compound & symmetry & case & functional & remark & result & measured \\
\hline
NbW$_2$MoSe$_8$ & Pmm2, orthorhombic & neutral missing Se atom (next to 1 Mo and 2 W), supercell size: 24 atoms & r2SCAN+rVV10 & - & average outward displacement of the defect's nearest neighbors -0.043 Å; maximum atomic displacement in the host lattice 0.063 Å & - \\
IrCoSi4 & P4/mmm & (101) surface, 12.8 Å film & r2SCAN meta-GGA & - & DOS near E$_F$ (about ±0.2 eV) 0.290 states/eV per atom & - \\
Rb4Pd3Ni3S8 & C2 & neutral Ni-on-Pd antisite (site 3 of 3), 36-atom cell, from the pure elements & r2SCAN+rVV10 & - & formation energy -0.09 eV & - \\
Y$_6$ScInN$_8$ & C2/m, monoclinic & Zr-for-Y substitution (site 2 of 3), on 1 of 12 sublattice sites & DFT (PBE) & - & energy of substitution -0.39 eV & - \\
GeAlAsSe & P4/mmm & (110) surface, 8.2 Å film & optB88-vdW & doubtful: it includes the strain energy of another functional's geometry & γ$_{surf}$ 0.44 J/m2 & - \\
AuO$_2$ & - & (001)-cut slab, ≈7 Å thick, Au → Cu substitution at the outermost Au sites & DFT (PBEsol) & - & E$_{vac}$ − E$_F$ 6.79 eV & - \\
GeSSe & P3m1, trigonal & freestanding sheet, 2 monolayers & revPBE+D3(BJ) & doubtful & E$_{vac}$ − E$_F$ 6.11 eV & - \\
TiCrSe$_2$ & P-3m1, trigonal & - & MACE-MPA-0 (machine-learned potential) & - & V/N 18.3 Å^3/atom & - \\
β-NaFeO2-type ZnGeN$_2$(100) slab & - & thickness t = 5.5 Å & DFT (PBE) & - & calculated bandgap energy 1.47 eV & bulk ZnGeN2 (Pna21): band gap = 3.2 eV (powder, diffuse reflectance at room temperature) \\
CdScInO$_4$ & R3m, rhombohedral & neutral missing Cd atom, supercell size: 28 atoms & DFT (PBE) & - & average outward displacement of the defect's nearest neighbors 0.148 Å; maximum atomic displacement in the host lattice 0.162 Å & - \\
Ge$_3$Si$_3$N$_8$ & Imm2, orthorhombic & Sb-for-Ge substitution (6-fold site), on 1 of 6 sublattice sites & r2SCAN meta-GGA & - & unit cell dimension a 5.686 Å; lattice constant b 5.748 Å; lattice parameter c 8.061 Å; doped-site bond distance d$_{avg}$, averaged over the 6 nearest neighbours 2.066 Å; relative change in mean atomic volume 3.689 % & - \\
Si$_5$GeN$_8$ & R-3m, rhombohedral & - & TPSS & doubtful: it includes the strain energy of another functional's geometry & ΔH$_{mix}$ relative to Si$_3$N$_4$ (Fd-3m) and Ge$_3$N$_4$ (Fd-3m) 40.90 meV atom⁻¹ & - \\
In$_3$Ga$_5$Al$_2$Sb$_{10}$ & Pm, monoclinic & - & r2SCAN meta-GGA & doubtful: the gap is so narrow that the bands may be inverted & direction-averaged hole mass m$_h$ (harmonic mean) 0.069 mₑ & - \\
Ti3Co3SiGe2 & P-6 & - & revPBE & - & net spin moment 0.08 μB/atom & - \\
orthorhombic PtSi(010) slab & Pnma, orthorhombic & thickness t = 7.2 Å & DFT (PBEsol) & - & E$_{vac}$ − E$_F$ 4.95 eV & PtSi (Pnma): work function = 5.4 eV (300 K) \\
Cd$_2$ZnSeSTe & Pmm2, orthorhombic & N-for-S substitution (next to 2 Cd and 2 Zn), on 1 of 4 sublattice sites & DFT (PBE) & - & unit cell dimension a 4.061 Å; lattice constant b 4.295 Å; lattice parameter c 18.73 Å; doped-site bond distance d$_{avg}$, averaged over the 4 nearest neighbours 2.108 Å; relative change in mean atomic volume -4.233 % & - \\